Computed values

[r²SCAN+D3] half-Heusler ZrCoSb: unit-cell parameter a = 6.036 Å [lab value: a = 6.068 Å (MgAgAs type (half-Heusler))]
[revTPSS] cubic intermetallic Co2VGa (Fm-3m, no. 225): unit-cell parameter a = 5.687 Å [lab value: a = 5.786 Å (298 K)]
[PBE] zircon-type yttrium chromate(V): unit-cell parameter a = 7.173 Å, lattice constant c = 6.273 Å [lab value: a = 7.089, c = 6.281 Å (zircon, 300 K, powder XRD)]
[LDA] CeRhIn5 (P4/mmm): unit-cell parameter a = 4.584 Å, lattice constant c = 7.354 Å [lab value: a = 4.652, c = 7.542 Å (x-ray diffraction)]
[optB86b-vdW] orthorhombic lanthanum rhodate (LaRhO3) (Pnma, no. 62): unit-cell parameter a = 5.803 Å, cell parameter along the b axis = 7.885 Å, lattice constant c = 5.472 Å [lab value: a = 3.94 Å (perovskite, only a listed, on the paper's own axes)]
[r²SCAN+rVV10] monoclinic Na2CdGe2Se6 (Cc, no. 9): unit-cell parameter a = 7.542 Å, cell parameter along the b axis = 13.220 Å, lattice constant c = 12.110 Å, lattice parameter β = 98.49 degrees
[SCAN] olivine-type cadmium orthogermanate: unit-cell parameter a = 11.172 Å, cell parameter along the b axis = 6.585 Å, lattice constant c = 5.217 Å [lab value: a = 11.12, b = 6.57, c = 5.19 Å (diffraction, on the paper's own axes)]
[PBE] orthorhombic barium nickel fluoride (BaNiF4) (Cmc21, no. 36): unit-cell parameter a = 4.194 Å, cell parameter along the b axis = 14.801 Å, lattice constant c = 5.867 Å [lab value: a = 4.159, b = 14.492, c = 5.808 Å (296 K, diffraction, on the paper's own axes)]
[r²SCAN+rVV10] C15 YIr2 (Fd-3m): unit-cell parameter a = 7.515 Å [lab value: a = 7.526 Å (MgCu2 type (C15))]
[revPBE+D3] trigonal barium tantalum oxide (Ba5Ta4O15) (P-3m1, no. 164): unit-cell parameter a = 5.809 Å, lattice constant c = 11.854 Å [lab value: a = 5.79, c = 11.75 Å (Ba5Ta4O15 type)]
[RPBE] cubic Laves phase LaRh2: unit-cell parameter a = 7.759 Å [lab value: a = 7.64 Å (experimental value quoted from earlier work)]
[LDA] alpha-Sb5O7I: unit-cell parameter a = 6.601 Å, cell parameter along the b axis = 12.308 Å, lattice constant c = 13.157 Å, lattice parameter β = 121.38 degrees